| crystal | symmetry | system | theory | result | experimental value |
|---|---|---|---|---|---|
| Ni3GeSi2 | Pmm2 | - | MACE-MPA-0 (machine-learned potential) | GH 63.24 GPa; E_VRH 168.5 GPa; elastic modulus C11 186.0 GPa; elastic modulus C12 152.6 GPa; elastic modulus C13 119.3 GPa; elastic modulus C33 403.0 GPa | - |
| wurtzite ZnS | P63mc | - | SevenNet-0 (machine-learned potential) | GH 30.51 GPa; E_VRH 79.89 GPa; elastic modulus C11 114.7 GPa; elastic modulus C12 53.75 GPa; elastic modulus C13 42.86 GPa; elastic modulus C33 120.0 GPa | shear modulus = 33.3 GPa (single crystal), Young's modulus = 87.3 GPa (single crystal), C11 = 124 GPa (wurtzite (2H), single crystal, 298 K), C12 = 66.3 GPa, C13 = 50.9 GPa, C33 = 140.8 GPa |
| rock-salt HfN | Fm-3m | - | PET-MAD-S 1.6 (machine-learned potential) | GH 130.4 GPa; E_VRH 329.5 GPa; elastic modulus C11 536.7 GPa; elastic modulus C12 79.65 GPa; elastic modulus C44 87.94 GPa; Voigt-Reuss-Hill Poisson ratio ν_VRH 0.263 | shear modulus = 141 GPa (isotropic average), Young's modulus = 464 GPa (NaCl type), C11 = 679 GPa (295 K, neutron scattering), C12 = 119 GPa (rock salt), C44 = 150 GPa (rock salt), Poisson's ratio = 0.28 (sound velocity) |
| LiSr2CBr | P4/mmm, #123 | - | PET-OMAD-S (machine-learned potential) | GH 26.01 GPa; E_VRH 60.93 GPa | - |
| Co7Cu3 | Amm2, #38 | - | PET-OMat-S (machine-learned potential) | GH 72.84 GPa; E_VRH 191.9 GPa | - |
| Ir2NiSi6 | P-3m1 | - | PET-OMat-S (machine-learned potential) | GH 35.35 GPa; E_VRH 98.98 GPa; elastic modulus C11 205.7 GPa; elastic modulus C12 131.8 GPa; elastic modulus C13 148.6 GPa; elastic modulus C33 222.9 GPa | - |
| cubic Mg2Ge | - | same cell size and shape as Mg2Si | DFT (LDA) | GH 47.15 GPa; E_VRH 111.8 GPa; elastic modulus C11 122.8 GPa; elastic modulus C12 27.51 GPa; elastic modulus C44 46.83 GPa; Voigt-Reuss-Hill Poisson ratio ν_VRH 0.186 | unstrained Mg2Ge (Fm-3m): shear modulus = 46.9 GPa (single crystal, isotropic average of measured single-crystal elastic constants), C11 = 117.9 GPa (sound velocities), C12 = 23 GPa (sound velocities), C44 = 46.5 GPa (sound velocities) |
| Cd2Hg3S3Se2 | R3m, #160 | - | MACE-MPA-0 (machine-learned potential) | GH 13.41 GPa; E_VRH 36.57 GPa; elastic modulus C11 63.34 GPa; elastic modulus C12 39.10 GPa; elastic modulus C13 30.53 GPa; elastic modulus C33 75.01 GPa | - |
| AlN | Fm-3m, #225 | - | DFT (PBEsol) | GH 227.0 GPa; E_VRH 528.5 GPa; elastic modulus C11 452.6 GPa; elastic modulus C12 167.2 GPa; elastic modulus C44 309.8 GPa | AlN (P63mc): shear modulus = 131 GPa; AlN (hexagonal, P63mc): Young's modulus = 350 GPa (ceramic, approximate) |
| Cu3Au-type PtCu3 | - | same cell size and shape as PtNi3 | EAM (force field) | GH 64.78 GPa; E_VRH 175.5 GPa; elastic modulus C11 245.3 GPa; elastic modulus C12 179.7 GPa; elastic modulus C44 101.9 GPa; Voigt-Reuss-Hill Poisson ratio ν_VRH 0.355 | - |
| NiO | R-3m, #166 | - | WC | GH 75.04 GPa; E_VRH 201.9 GPa; elastic modulus C11 343.6 GPa; elastic modulus C12 169.0 GPa; elastic modulus C13 174.9 GPa; elastic modulus C33 252.5 GPa | shear modulus = 90.77 GPa (298 K, Voigt-Reuss-Hill average of measured pseudocubic elastic constants), Young's modulus = 231.9 GPa (single crystal, 298 K, Voigt-Reuss-Hill average of measured pseudocubic elastic constants) |
| BeCdSeS | Pmm2, #25 | - | SevenNet-l3i5 (machine-learned potential) | GH 23.96 GPa; E_VRH 63.77 GPa | - |